ZrLiGe (P4/nmm); r2SCAN; atomic volume 18 Å^3/atom
Cu$_2$La$_5$O$_{10}$ (I4/mmm); PBE; atomic volume 15 Å^3/atom
Mn$_2$Ba$_5$O$_9$ (Imm2); PBE+U; atomic volume 16 Å^3/atom
PtMg$_2$Na (Fm$\bar{3}$m); r2SCAN; atomic volume 18 Å^3/atom
K$_5$Rb$_2$Br$_7$ (Immm); r²SCAN+rVV10; atomic volume 39 Å^3/atom
CuLu$_2$Se$_3$Cl (R3m); r²SCAN+rVV10; atomic volume 24 Å^3/atom
hcp Ni; r2SCAN; atomic volume 11 Å^3/atom [experimental value: Ni (Fm-3m): volume = 10.94 Å³/atom (293 K, diffraction)]
MnZnF$_6$ (R$\bar{3}$); r2SCAN; atomic volume 12 Å^3/atom